Simulation summary

compound	space group	case	functional	remark	result	measured
beta-Li3TaO4	C2/c	Re substituting for Ta, 1 in 4	optB88-vdW	doubtful: it includes the strain energy of another functional's geometry	ΔE_sub 6.09 eV	-
wurtzite-stannite MgCu2SiS4	-	substitutional Pt on the Cu site, 6.25% Pt-doped	r²SCAN	-	lattice constant a 7.520 Å; lattice constant b 6.446 Å; c lattice constant 6.177 Å; mean dopant-site bond length (CN = 4) 2.488 Å; change in average atomic volume 0.425 %	-
Co1 Cu3 In6	P3m1, No. 156	-	r²SCAN	-	calculated band gap E_g 0.00 eV	-
EuPtGe	P213	(001) surface, 6.5 Å film	r²SCAN	-	DOS within ~0.2 eV of E_F 1.496 states/eV per atom; spin polarisation in the vicinity of the Fermi level 68.65 %; largest single-site spin moment (m_max) 6.903 μ_B	-
Ba1 Cd2 Rb2 Se4	C2/m, No. 12	-	PBEsol	-	calculated band gap E_g 1.19 eV	-
TaW3S5Te3	Pm	Br substituting for S (site 2 of 5), 1 in 10	rVV10	-	DOS within ~0.4 eV of E_F 0.333 states/eV per atom	-
Hg2 Se3 Zn1	P1, No. 1	-	HSE06+D3(BJ)	doubtful: it includes the strain energy of another functional's geometry	ΔE_mix vs. P3221 HgSe and P3221 ZnSe 22.30 meV atom⁻¹	-
MnTe	F-43m	-	r²SCAN	-	Voigt–Reuss–Hill shear modulus 12.55 GPa; E_Hill 34.29 GPa; elastic stiffness constant C11 52.94 GPa; elastic stiffness constant C12 37.45 GPa; elastic stiffness constant C44 17.35 GPa; largest single-site spin moment (m_max) 4.642 μ_B	MnTe (F-43m): Young's modulus = 34 GPa (film, nanoindentation on the), C11 = 50 GPa (film, Brillouin light scattering), C12 = 31 GPa (film, Brillouin light scattering), C44 = 14.7 GPa (film, Brillouin light scattering); MnTe (NiAs type, P63/mmc): ordered moment = 5 μB (for Mn)
Mo2CoB2	Immm	(100) surface, 11.0 Å film	r2SCAN+rVV10	-	surface formation energy 4.48 J/m2	-
Ag1 Hg2 In1 Te4	I-42m, No. 121	substitutional I on the Te site, site fraction 1/16	LDA	-	calculated energy separation between the highest filled and lowest empty states 0.000 eV	-
V4MoPt5	P4/mmm	-	HSE12	-	DOS within ~0.2 eV of E_F 0.413 states/eV per atom	-
Sr4Te3	R-3m	(11-20) surface, 11.5 Å film	mBEEF	doubtful: it includes the strain energy of another functional's geometry	surface formation energy 0.54 J/m2	-
Cu13 Pd3	Amm2, No. 38	neutral Pd antisite on the Cu site (site 5 of 7), 32-atom simulation cell, Pd-rich chemical potentials	SevenNet-0 (machine-learned potential)	-	ΔE_f 0.04 eV	-
Ag1 Al1 Sc4 Zn2	R-3m, No. 166	-	PBEsol	-	DOS within ~0.2 eV of E_F 0.766 states/eV per atom; Voigt–Reuss–Hill shear modulus 42.73 GPa; E_Hill 109.8 GPa; elastic stiffness constant C11 160.0 GPa; elastic stiffness constant C12 54.68 GPa; elastic stiffness constant C13 38.70 GPa	-
Ca4 Cu2 O1 S5	C2/m, No. 12	-	r²SCAN	-	DOS within ~0.4 eV of E_F 0.098 states/eV per atom	-
BaMg5Pt2	Immm	(010) surface, 12.2 Å film	HISS	doubtful: it includes the strain energy of another functional's geometry	surface formation energy 0.72 J/m2	-
Ba1 Si2 Zn2	I4/mmm, No. 139	neutral O in an interstitial position, 25-atom host supercell, chemical potentials taken from the elemental phases	r²SCAN	-	ΔE_f -2.58 eV	-
Al1 As7 Ga5 In1	R3m, No. 160	neutral Ga vacancy defect (site 2 of 5), 42 atoms/cell	r²SCAN	doubtful: the moment doesn't fit the electron count, so bands are partly filled on this k-mesh	M_tot per cell 1.424 μ_B; largest single-site spin moment (m_max) 0.208 μ_B	-
Pt1 S8 Se2 Sn4	Cm, No. 8	-	r2SCAN+D3(BJ)	doubtful	CBM effective mass 0.88 mₑ	-
Ag2 Al7 La2 Sr1	C2/m, No. 12	substitutional Cd on the Ag site, site fraction 1/6	r2SCAN+SOC	doubtful: it includes the strain energy of another functional's geometry	ΔE_sub 0.21 eV	-
HfIr2In	I4/mmm	neutral Hf vacancy, 32-atom cell	r²SCAN	-	DOS within ~0.4 eV of E_F 0.326 states/eV per atom	-
C2 N2 Nb3 Ti1	I4/mmm, No. 139	-	HSE06	doubtful: it includes the strain energy of another functional's geometry	enthalpy of formation -1.04 eV atom⁻¹	-
La1 P1 S1 Y1	R3m, No. 160	neutral Y self-interstitial, 52 atoms/cell	HSEsol	-	DOS within ~0.4 eV of E_F 0.321 states/eV per atom	-
V2MnNi3Ga2	Pn-3m	-	r²SCAN	-	atomic volume 11.8 Å³/atom	-